First-principles data

compound  space group  method  result  experiment
scheelite-type RbIO4  -  r2SCAN+rVV10  magnetic moment per atom 0.00 Bohr magnetons per atom  -
CsNaSn2F6  P63mc  r2SCAN  formation energy from the elements -2.60 eV/atom  -
Ba4Mn3MoO12  R3m, rhombohedral  r2SCAN+U  formation energy from the elements -2.60 eV/atom  -
stannite Cu2ZnSiS4  -  r2SCAN  volume per atom 17.9 Å³ per atom  Cu2ZnSiS4 (Pmn21): volume 18.26 Å³/atom (296 K, diffraction)
K2PdBr3F3  R3m, rhombohedral  r2SCAN+rVV10  magnetic moment per atom 0.00 Bohr magnetons per atom  -
MnB  Pnma  PBE  volume per atom 8.3 Å³ per atom  -
CsTiCl3  P63/mmc, hexagonal  r2SCAN+U+rVV10  spin polarisation of the current along its most favourable direction 0.0 %; maximum altermagnetic splitting ΔE_max 0.00 eV; average altermagnetic (AM) splitting of opposite-spin bands 0.000 eV  -
Co3Fe2F15  P-1, triclinic  r2SCAN+U  theoretical band gap 2.53 eV  -
RaTiF6  Fm-3m  HSE06  volume per atom 23.5 Å³ per atom  -
Si4As2S11  C2, monoclinic  HSE06  theoretical band gap 3.64 eV  -
ordered MgTe0.25Se0.75  I-42m, tetragonal  DD-RSH-CAM with spin-orbit coupling  offset of the lowest direct gap above the band gap calculated with DD-RSH-CAM 0.00 eV  -
delafossite CuGaO2  R-3m, rhombohedral  HSE06  theoretical minimum direct band gap 3.80 eV; ρ_calc 6.25 g/cm^3  density 6.034 g/cm³ (X-ray); CuGaO2 (Pna21): band gap 1.47 eV (powder, diffuse reflectance absorption edge)